ScNbW4 [#216], same cell size and shape as ScZrW4 / HISS / mean density of states in a window of roughly ±0.2 eV centred on E_F: 0.261 states/eV per atom
MgHfGa2 [#123] / HSE06 (remark: doubtful: it includes the strain energy of another functional's geometry) / formation energy per atom: -0.4 eV per atom
CdZn2SeTe2 [#3], [010] axis strained uniaxially by -1.2% / HSE06 / lowest zone-center optical phonon frequency (negative if imaginary): 31.24 cm-1
MgPb2SnS4 [#12], under 3 GPa / HSE06 / a: 13.34 Å / cell length b: 3.984 Å / unit-cell parameter c: 6.986 Å / density: 6.238 g cm⁻³ / mean NN distance: 2.708 Å / mean S-site bond distance (CN = 6): 2.842 Å
Sc2SeP [#194] / PBEsol / mean density of states in a window of roughly ±0.2 eV centred on E_F: 0.453 states/eV per atom / modulus of rigidity (Hill average): 66.78 GPa / VRH Young's modulus: 163.2 GPa / elastic stiffness c11: 169.1 GPa / elastic stiffness c12: 53.72 GPa / elastic stiffness c13: 62.71 GPa
LuAgSSe [#166] / r²SCAN / formation energy per atom: -1.4 eV per atom
CuAlSe2 [#6], under 0.5 GPa / PET-OMAD-S+D3(BJ) (machine-learned potential) / volume: 19 A^3/atom [experiment: CuAlSe2 (I-42d) at ambient pressure: volume 21.54 Å³/atom (diffraction)]
B5Bi2As2Sb [#160] / MACE-MPA-0 (machine-learned potential) / modulus of rigidity (Hill average): 47.63 GPa / VRH Young's modulus: 124.9 GPa / elastic stiffness c11: 171.8 GPa / elastic stiffness c12: 67.32 GPa / elastic stiffness c13: 75.35 GPa / elastic stiffness c33: 219.1 GPa
MgLa2Al [Fm-3m] / PBEsol / mean density of states in a window of roughly ±0.2 eV centred on E_F: 0.828 states/eV per atom / mean Fermi velocity ⟨v_F⟩: 2.879 10⁵ m/s / modulus of rigidity (Hill average): 26.40 GPa / VRH Young's modulus: 66.07 GPa / elastic stiffness c11: 60.99 GPa / elastic stiffness c12: 35.89 GPa
YTiC [#129] / RPA@r2SCAN / formation energy per atom: -0.4 eV per atom
Ba2ZrTiO6 [#225], [111] axis strained uniaxially by -0.75% / rigid-ion Morse (force field) / energy difference ΔE with respect to the unstrained lattice: 0.634 meV/atom / uniaxial stress (tension positive): -1.962 GPa
MoPt3 [#221], same cell size and shape as CrPt3 / LDA / mean density of states in a window of roughly ±0.2 eV centred on E_F: 1.437 states/eV per atom / mean Fermi velocity ⟨v_F⟩: 3.160 10⁵ m/s / largest atomic spin magnetic moment: 0.000 Bohr magnetons